With r2SCAN meta-GGA, we obtain for Sb substituting for Te (site 1 of 5) in Cd2Hg2ZnTe5 (R3m) (6.67% Sb) a length of lattice vector a of 4.569 Å, a length of lattice vector c of 56.15 Å, an average distance from the dopant site to its 4 nearest neighbors of 2.666 Å and an atomic volume change ΔΩ/Ω_0 of -0.490 %.
Calculations on CdCl2-type NiCl₂ (-2% biaxial strain in the (0001) plane) with rev-vdW-DF2 yield a length of lattice vector a of 3.380 Å and a length of lattice vector c of 17.20 Å. As measured, unstrained NiCl2 (R-3m) has a = 3.48 Å.
Calculations on LiP5 (Pna21) with DFT (PBE) yield a length of lattice vector a of 10.52 Å, a b-axis length of 6.701 Å and a length of lattice vector c of 6.624 Å. In the lab, LiP5 (Pna21) shows a = 10.439, b = 6.584, c = 6.545 Å (diffraction, on the paper's own axes).
With DFT (PBE), we obtain for carbon replacing nitrogen (CN) in B₂NAs (#12) (12.5% C doping) a length of lattice vector a of 12.46 Å, a b-axis length of 2.713 Å, a length of lattice vector c of 5.405 Å, an average distance from the dopant site to its 3 nearest neighbors of 1.556 Å and an atomic volume change ΔΩ/Ω_0 of -1.162 %.
Calculations on nitrogen replacing oxygen (NO) (3-fold site) in ZrO₂ (#62) (12.5% N doping) with DFT (PBEsol) yield a length of lattice vector a of 7.678 Å, a b-axis length of 3.439 Å, a length of lattice vector c of 5.419 Å, an average distance from the dopant site to its 3 nearest neighbors of 2.135 Å and an atomic volume change ΔΩ/Ω_0 of 1.131 %.
With r2SCAN meta-GGA, we obtain for laffittite (AgHgAsS₃) a length of lattice vector a of 6.698 Å, a b-axis length of 11.34 Å, a length of lattice vector c of 7.845 Å, a density of 5.849 g/cc, a mean nearest-neighbour distance of 2.343 Å and a lattice parameter β (conventional cell) of 114.0 °. Experiment gives it a = 6.643, c = 7.732 Å (X-ray diffraction, on the paper's own axes) and a density of 6.11 g/cm³ (laffittite).
With DFT (PBEsol), we obtain for gallium replacing cadmium (GaCd) (site 1 of 3) in ordered Cd₀.₇₅Hg₀.₂₅Se (#156) (1 in every 12 substituted) a length of lattice vector a of 4.320 Å, a length of lattice vector c of 14.05 Å, an average distance from the dopant site to its 4 nearest neighbors of 2.496 Å and an atomic volume change ΔΩ/Ω_0 of -0.223 %.
Calculations on TiMo₃N₂ (#44) with DFT (PBEsol) yield a length of lattice vector a of 4.203 Å, a b-axis length of 4.220 Å, a length of lattice vector c of 7.892 Å, a density of 8.630 g/cc, a mean nearest-neighbour distance of 2.065 Å and a shortest interatomic distance of 2.037 Å.
Calculations on SnSSe (P2/m) with PBE+D3(BJ) yield a length of lattice vector a of 5.929 Å, a b-axis length of 3.757 Å, a length of lattice vector c of 6.490 Å, a density of 5.277 g/cc, a mean nearest-neighbour distance of 2.638 Å and a lattice parameter β (conventional cell) of 90.63 °.
With DFT (PBEsol), we obtain for silver replacing copper (AgCu) in CuMnO₂ (#2) (1 in every 8 substituted) a length of lattice vector a of 2.839 Å, a b-axis length of 3.075 Å, a length of lattice vector c of 5.920 Å, an average distance from the dopant site to its 2 nearest neighbors of 2.031 Å and an atomic volume change ΔΩ/Ω_0 of 0.976 %.
With DFT (PBE), we obtain for Cd substituting for In (site 2 of 2) in Sc2In2AlGaN6 (Pmm2) (1 in 4) a length of lattice vector a of 3.162 Å, a b-axis length of 4.564 Å, a length of lattice vector c of 9.460 Å, an average distance from the dopant site to its 6 nearest neighbors of 2.378 Å and an atomic volume change ΔΩ/Ω_0 of 0.547 %.
Calculations on vanadium replacing niobium (next to 6 N) in Nb₃CN₂ (#38) (16.7% V doping) with r2SCAN meta-GGA yield a length of lattice vector a of 2.829 Å, a b-axis length of 2.960 Å, a length of lattice vector c of 15.35 Å, an average distance from the dopant site to its 6 nearest neighbors of 2.184 Å and an atomic volume change ΔΩ/Ω_0 of -3.163 %.
With r2SCAN meta-GGA, we obtain for Bi substituting for S (site 1 of 5) in Cd3Hg3S5Se (P3m1) (20% Bi) a length of lattice vector a of 4.218 Å, a length of lattice vector c of 21.76 Å, an average distance from the dopant site to its 4 nearest neighbors of 2.914 Å and an atomic volume change ΔΩ/Ω_0 of 5.864 %.
With DFT (PBEsol), we obtain for germanium replacing silicon (GeSi) in ε-FeSi-type NiSi (25% Ge doping) a length of lattice vector a of 4.520 Å, an average distance from the dopant site to its 7 nearest neighbors of 2.445 Å and an atomic volume change ΔΩ/Ω_0 of 3.379 %.
Calculations on InGa₂As₃ (#8) with DFT (PBE) yield a length of lattice vector a of 7.223 Å, a b-axis length of 12.49 Å and a length of lattice vector c of 4.160 Å.
Calculations on cadmium replacing indium (CdIn) (site 2 of 4) in ordered InSe₀.₇₅S₀.₂₅ (#156) (1 in every 16 substituted) with PBE+D3(BJ) yield a length of lattice vector a of 4.024 Å, a length of lattice vector c of 16.18 Å, an average distance from the dopant site to its 4 nearest neighbors of 2.674 Å and an atomic volume change ΔΩ/Ω_0 of -0.557 %.
With DFT (PBEsol), we obtain for PbF2 (R-3m) (under -3% of biaxial strain in the (111) plane) a length of lattice vector a of 4.041 Å and a length of lattice vector c of 10.58 Å.
Calculations on ordered Mg₀.₅Zn₀.₅O (#51) (biaxial ε_∥ = +2% in (100) ({0001} in hexagonal indices)) with PBE+D3(BJ) yield a length of lattice vector a of 4.242 Å, a b-axis length of 3.559 Å and a length of lattice vector c of 6.126 Å.
With DFT (PBEsol), we obtain for mercury replacing copper (HgCu) in chalcopyrite CuGaS₂ (1 in every 8 substituted) a length of lattice vector a of 5.345 Å, a length of lattice vector c of 10.62 Å, an average distance from the dopant site to its 4 nearest neighbors of 2.539 Å and an atomic volume change ΔΩ/Ω_0 of 3.770 %.
With DFT (PBEsol), we obtain for zinc replacing iron (ZnFe) (4-fold site) in cubic Fe₃O₄ (1 in every 12 substituted) a length of lattice vector a of 8.305 Å, an average distance from the dopant site to its 4 nearest neighbors of 1.941 Å and an atomic volume change ΔΩ/Ω_0 of 1.377 %.
With DFT-LDA, we obtain for copper replacing platinum (CuPt) in half-Heusler YPtBi (25% Cu doping) a length of lattice vector a of 6.582 Å, an average distance from the dopant site to its 8 nearest neighbors of 2.830 Å and an atomic volume change ΔΩ/Ω_0 of -0.954 %.
Calculations on iron replacing manganese (FeMn) in K₆MnO₄ (#186) (1 in every 4 substituted) with DFT (PBEsol) yield a length of lattice vector a of 8.557 Å, a length of lattice vector c of 6.502 Å, an average distance from the dopant site to its 4 nearest neighbors of 1.908 Å and an atomic volume change ΔΩ/Ω_0 of 1.196 %.
Calculations on Co substituting for Li in LiSrSbS3 (P21/c) (1 in 4) with DFT (PBE) yield a length of lattice vector a of 5.999 Å, a b-axis length of 12.38 Å, a length of lattice vector c of 7.937 Å, an average distance from the dopant site to its 4 nearest neighbors of 2.349 Å and an atomic volume change ΔΩ/Ω_0 of -1.798 %.
With DFT (PBE), we obtain for Na₃Cl₂I (#164) ((0001) biaxial strain ε_∥ = +2.4%, ordered-cell indexing) a length of lattice vector a of 4.328 Å and a length of lattice vector c of 10.14 Å.